Computed values

When a P-for-Se substitution (PSe) (10-fold site) in Sr₂Bi₂O₂Se₃ [No. 12] (1 out of 9) is calculated with r2SCAN meta-GGA, the lattice constant a is 13.58 Å, the lattice constant b is 4.073 Å, the lattice constant c is 9.582 Å, the mean distance from the doped site to its 10 nearest neighbours is 3.178 Å and the change in volume per atom is -1.282 %.
We ran HLE16 on the (101) face of tetragonal scheelite bismuth orthovanadate (t_film = 9.3 Å) and found that its electron affinity is 5.05 eV.
When the (110) face of Na₂LiCoH₆ [No. 225] (t_film = 9.9 Å) is calculated with DFT-LDA (remark: doubtful: it includes the strain energy of another functional's geometry), the surface energy is 0.73 J/m².
We ran HISS on the (100) face of Cs₂MnF₂Cl₄ [No. 139] (t_film = 6.9 Å) and found that its theoretical band gap is 2.67 eV.
We ran DSH on an Au-for-Si substitution (AuSi) (site 2 of 2) in α-trisilicon tetranitride [No. 159] (1 out of 12) and found that its theoretical widest gap near the Fermi level is 1.745 eV, its theoretical gap between filled and empty levels is 0.000 eV, its net spin moment of the cell is 1 μB and its largest spin moment on one atom is 0.492 μB. Experiment gives undoped Si3N4 (P31c) an optical gap of 5.6 eV (powder, diffuse reflectance edge).
When a neutral Pd vacancy (site 3 of 4) in BaPd8P2 [C2/m] (33-atom cell) is calculated with GGA-PBEsol, the density of states within about 0.4 eV of the Fermi level is 0.429 states/eV per atom.
When the (110) face of LaYNi₂Ge₄ [No. 38] (t_film = 5.9 Å) is calculated with MS-B86bl (remark: doubtful: it includes the strain energy of another functional's geometry), the surface energy is 1.17 J/m².
When Mg₂Hg₃Zn₂SbTe₆ [No. 1] (closely spaced impurity pair) is calculated with r2SCAN meta-GGA, the lattice constant a is 8.990 Å, the lattice constant b is 10.17 Å, the lattice constant c is 11.80 Å and the shortest distance between the two Sb atoms is 3.871 Å.
When the (112̄0) face of TiIr₂RhAl₄ [No. 166] (t_film = 6.4 Å) is calculated with HISS (remark: not the ground state; doubtful: it includes the strain energy of another functional's geometry), the surface energy is 1.91 J/m².
When the (110) face of AuCu₄ [No. 87] (t_film = 16.5 Å) is calculated with r2SCAN+SOC, the work function is 4.29 eV.
When a neutral Ti monovacancy (VTi) (next to 1 C and 3 N) in Ti₈C₂N₃ [No. 12] (calculated in a cell of 26 atoms) is calculated with vdW-DF2, the density of states within about 0.4 eV of the Fermi level is 0.532 states/eV per atom.
When InSb₃SeSTe₄ [No. 6] is calculated with HLE17 (remark: doubtful), the hole mass (harmonic mean over directions) is 0.313 m_e.